First-principles data

- MnPt2Pd9 (space group No. 164), constrained to the MnPt2Ni9 lattice: DFT-r2SCAN largest spin moment on one atom 3.798 μB
- LiLaRu2O6 (space group P4/mmm): DFT-PBE density of states within about 0.2 eV of the Fermi level 0.695 states/eV per atom, largest spin moment on one atom 0.371 μB
- Ba2TiPbO6 (space group Fm-3m): MACE-MPA-0+D3(BJ) (machine-learned potential) formation energy -2.6 eV per atom
- TaNbN2 (space group Ama2): MACE-MPA-0 (machine-learned potential) volume 11 Å³ per atom
- GeSb2Se4 (space group No. 160): r2SCAN+rVV10 (remark: doubtful: the gap is so narrow that the bands may be inverted) hole mass (harmonic mean over directions) 0.188 m_e
- Li2Fe3NbO8 (space group No. 166): revTPSS (remark: not the ground state) calculated band gap 0.0 eV
- w-BN: DFT-PBEsol shear modulus (Hill average) 389.6 GPa, Young's modulus (Hill average) 875.0 GPa, elastic constant C11 951.1 GPa, elastic constant C12 139.9 GPa, elastic constant C13 62.21 GPa; vs observed: BN (cubic (c-BN), F-43m): shear modulus 405 GPa; BN (hexagonal, P63/mmc): Young's modulus 84 GPa (ceramic, hot-pressed, parallel direction)
- Janus SnSSe (space group P3m1): GW (G₀W₀@PBE) calculated band gap 1.4 eV; vs observed: SnSSe (alloy, P-3m1): band gap 1.59 eV (nanostructure, diffuse reflectance)